Computed values

Q: What does r²SCAN give for monoclinic Mn3CuP4O16 [No. 6]?
A: The highest spin moment of any atom is 3.770 μ_B.

Task: estimate the r²SCAN result for cubic CsLiMoO4.
Answer: ν (Hill average) 0.333, v_L (polycrystal) 4.055 km/s, transverse elastic wave velocity in the polycrystal 2.028 km/s and elastic Debye temperature θ_D 244.4 K

Q: What does GGA-PBE give for cubic Ag2O?
A: The lowest zone-center optical phonon frequency (negative if imaginary) is 44.85 1/cm.

Q: What does r²SCAN give for γ-Si3N4 (remark: doubtful: it includes the strain energy of another functional's geometry)?
A: The E − E(P63/m) is 169.4 meV atom⁻¹.

Task: estimate the HSE result for a sheet of VSe2 (in-plane ε_xx = ε_yy = +1.5%) (remark: not the ground state).
Answer: computed E_gap 0.00 eV

Task: estimate the SCAN result for vacancy-ordered double perovskite Cs2PtCl6 (+0.5% axial strain in the [111] direction).
Answer: atomic volume 30.0 Å3/atom
In experiments on unstrained Cs2PtCl6 (Fm-3m), the volume is 29.41 Å³/atom (diffraction).

Q: What does HSE give for trigonal ordered Ga0.5Al0.5N [No. 156] (under uniaxial strain of +2% in the [11-20] direction, other dimensions fixed)?
A: The computed smallest valence-to-conduction band gap at the same k-point is 4.033 eV.

Task: estimate the PBE+D3(BJ) result for tetragonal K2Mg2SbBi [No. 99] (remark: doubtful).
Answer: m_h* (harmonic average over directions) 0.479 m_0